Q: What does r²SCAN give for WZrSb2O2 (Cm, monoclinic) (remark: doubtful: it includes the strain energy of another functional's geometry)?
A: The formation energy is -1.09 eV/atom.

Q: What does r²SCAN give for LuYO3 (P3m1, trigonal) ((0001) biaxial strain, ε = -3%)?
A: The a is 3.511 Å, the c is 17.99 Å, the mass density is 8.092 g/cc, the average nearest-neighbor distance ⟨d_NN⟩ is 2.206 Å, the minimum distance from O to its nearest neighbors is 2.122 Å and the longest O bond length in the first coordination shell is 2.529 Å.

Q: What does GGA-PBEsol give for Ni2Pt3Fe5 (P4/mmm, tetragonal) (-4.5% biaxial strain parallel to (100), zero out-of-plane strain)?
A: The average DOS within approximately ±0.2 eV of the Fermi level is 0.818 states/eV per atom, the DOS spin polarization near E_F is -34.19 %, the maximum atom-resolved spin moment is 2.613 μ_B and the mean in-plane stress σ_∥ (positive = tensile) is -31.48 GPa.

Task: estimate the PET-OMat-S (machine-learned potential) result for VScMg2O6 (Cc, monoclinic) (remark: without LO-TO splitting).
Answer: ω_max(Γ) 818 cm-1

Task: estimate the PET-OMat-S+D3(BJ) (machine-learned potential) result for VLuS4 (I4_1/amd, tetragonal).
Answer: minimum optical phonon frequency ω_min at the Γ point (imaginary modes negative) -47.15 cm-1

Q: What does MACE-MPA-0 (machine-learned potential) give for HfVCN (P4/mmm, tetragonal) ((001) biaxial strain, ε = -1%)?
A: The energy relative to the unstrained structure is 4.076 meV atom⁻¹ and the mean in-plane stress σ_∥ (positive = tensile) is -6.227 GPa.

Task: estimate the GFN1-xTB (tight binding) result for ordered Sn0.25Si0.25Ge0.5 (P-4m2, tetragonal) ([100] axis strained uniaxially by -1%) (remark: without LO-TO splitting).
Answer: ω_max(Γ) 340 cm-1

Q: What does GGA-PBE give for SrBeTiPb2 (P4/nmm)?
A: The mass density is 7.454 g/cc, the average nearest-neighbor distance ⟨d_NN⟩ is 2.853 Å, the a is 4.598 Å, the c is 11.78 Å and the mean distance between the strontium site and the 16 closest atoms is 3.614 Å.

Q: What does GGA-PBEsol give for AgCu2Al (F-43m) (at 3 GPa)?
A: The atomic volume is 13.2 Å3/atom.

Task: estimate the GGA-PBE result for ordered Ge0.5Si0.5O2 (P2_1, monoclinic) ([100] axis strained uniaxially by +3%) (remark: doubtful).
Answer: hole conductivity effective mass (directional harmonic mean) 2.857 m_e

Q: What does PET-MAD-S 1.6 (machine-learned potential) give for perovskite-type RbNbO3 (Amm2) (+1% biaxial strain in the (001) plane)?
A: The atomic volume is 14.1 Å3/atom.
In experiments on unstrained RbNbO3 (Amm2), the volume is 13.63 Å³/atom (300 K, diffraction).

Q: What does HSE give for ordered W0.5Mo0.5Se2 (P-6m2, hexagonal)?
A: The calculated VBM–CBM gap is 1.23 eV.
Experimentally, W0.5Mo0.5Se2 (monolayer, P63/mmc) has an optical gap of 1.57 eV (monolayer, 300 K, photoluminescence).